Computed values

compound, space group, system, functional, remark, result, measured
Cu2HfP2, P-3m1, at 4 GPa, DFT-r2SCAN, without LO-TO splitting, top optical phonon 374 cm-1, -
CdZr3N, Pmmm, -, GAM, -, volume 19.1 Å³/atom, -
MoCu3, Pmmm, -, r2SCAN+rVV10, -, mean Fermi velocity 4.022 10⁵ m/s, -
TaNb2W3, Amm2, -, PET-OMAD-S (machine-learned potential), -, energy of formation -0.05 eV/atom, -
Sc2SnP, R-3m, -, DFT-HSE06, without LO-TO splitting, top optical phonon 368 cm-1, -
PbSnSSe, P2/m, -1% uniaxial strain along [100], PET-OMat-S (machine-learned potential), -, lowest optical phonon at the zone centre (negative if imaginary) -64.52 cm⁻¹, -
vanadium diantimonide (VSb2), I4/mcm, -1% biaxial strain in the (110) plane, HISS, -, "density of states within about 0.2 eV of the Fermi level 0.362 states/eV per atom; energy relative to the unstrained cell 3.477 meV/atom; mean in-plane stress, positive in tension -2.953 GPa", -
Ga4AlAs3N2, C2, at 12 GPa, HISS, -, volume 15.5 Å³/atom, -
Al3PAs2, I-4m2, +0.8% biaxial strain in the (110) plane, DFT-r2SCAN, -, lattice constant a 3.967 Å; lattice constant c 16.94 Å; density 3.261 g/cm³; mean distance to the nearest neighbour 2.426 Å; shortest distance from Al to its first shell of neighbours 2.398 Å; longest distance from Al to its first shell of neighbours 2.453 Å, -
Ti4SnPN2, P-6m2, -, DFT-HSE06, -, energy of formation -1.33 eV/atom, -
Cu3Sn, I4/mmm, on the lattice of Cu3Ge, DFT-PBEsol, -, "density of states within about 0.2 eV of the Fermi level 0.203 states/eV per atom; mean Fermi velocity 10.77 10⁵ m/s; Drude plasma energy (mean over directions) 8.138 eV; Drude plasma energy (in the basal plane) 8.204 eV; Drude plasma energy (along c) 8.004 eV; resistivity times mean free path, ρλ (mean over directions) 8.682 10⁻¹⁶ Ω m²", -
ZrTiZn, I4mm, -, DFT-PBEsol, -, density of states within about 0.2 eV of the Fermi level 1.129 states/eV per atom; mean Fermi velocity 2.755 10⁵ m/s; shear modulus (Hill average) 40.57 GPa; Young's modulus (Hill average) 108.7 GPa; elastic constant C11 148.6 GPa; elastic constant C12 87.75 GPa, -
MnPd5P, P4/mmm, -, PET-OMat-S (machine-learned potential), -, lowest optical phonon at the zone centre (negative if imaginary) 82.29 cm⁻¹, -
Hf6O, P-31m, -, DFT-HSE06, -, lowest optical phonon at the zone centre (negative if imaginary) 95.93 cm⁻¹, -
Al3B3As4Sb2, P3m1, "+1.5% biaxial strain in the (0001) plane, other dimensions held", DFT-HSE06, -, computed band gap 0.00 eV, -
InAl2NAs2, Imm2, -0.75% biaxial strain in the (100) plane, DFT-HSE06, without LO-TO splitting, top optical phonon 737 cm-1, -
CdAl4Sb4Se, R3m, -, SevenNet-l3i5 (machine-learned potential), -, volume 30.2 Å³/atom, -
Ag2HgSiS2Se2, Fmm2, -, DFT-r2SCAN, -, volume 24.1 Å³/atom, -
Mg2HgZn2Se5, R3m, +2% uniaxial strain along [11-20], DFT-PBEsol, -, lowest optical phonon at the zone centre (negative if imaginary) 20.18 cm⁻¹, -
HfZrIr2As2, P-4m2, -, BEEF-vdW, -, lowest optical phonon at the zone centre (negative if imaginary) 99.44 cm⁻¹, -
IrIn6, P4/mmm, at 3 GPa, DFT-r2SCAN, without LO-TO splitting, top optical phonon 172 cm-1, -
CuAl, Pm-3m, +2.4% biaxial strain in the (001) plane, rSCAN, -, volume 12.9 Å³/atom, unstrained CuAl (C2/m): volume = 14.03 Å³/atom (diffraction)
La3LuS4F4, Imm2, -, DFT-PBEsol, -, hole mass (harmonic mean over directions) 0.498 m_e; shear modulus (Hill average) 43.13 GPa; Young's modulus (Hill average) 112.7 GPa; highest zone-centre vibration of the computed cell 393.9 cm⁻¹; energy of mixing from LaSF and LuSF in the P63/mmc structure 19.52 meV/atom; Poisson's ratio (Hill average) 0.307, -
A15 iron, -, -, optB86b-vdW, -, density of states within about 0.2 eV of the Fermi level 1.186 states/eV per atom; spin polarisation near the Fermi level -8.83 %; largest spin moment on one atom 2.290 μB, "Fe (γ (fcc)): ordered moment = 0.7 μB (for Fe, precipitates in fcc copper, 1.5-4.6 K, neutron diffraction)"
CsNaPH, P3m1, at 1 GPa, QSGW, -, computed band gap 3.10 eV, -
TiAuIn, P63/mmc, -, TM, -, energy of formation -0.28 eV/atom, -
Mg4SiGeO8, F-43m, -, DFT-r2SCAN, -, lowest optical phonon at the zone centre (negative if imaginary) 207.4 cm⁻¹; mean electronic relative permittivity 3.030; long-wavelength refractive index (mean over directions) 1.741; birefringence (extraordinary less ordinary index) 0.000, -
Li2Ga2SSe3, C2, -, DFT-HSE06, -, energy of formation -1.07 eV/atom, -
Ta3NbC2Se4, Cm, -, HSE06+D3(BJ), -, volume 16.2 Å³/atom, -
SrCa4CdSe6, C2/m, -1.2% biaxial strain in the (010) plane, PET-OMat-S (machine-learned potential), -, volume 26.5 Å³/atom, -
ordered MgS0.5Te0.5, P3m1, -, sX-LDA, -, computed smallest direct gap 1.983 eV, -
Ca2Hf3O8, C2/m, -, MS0, -, mean electron mass 1.01 m_e, -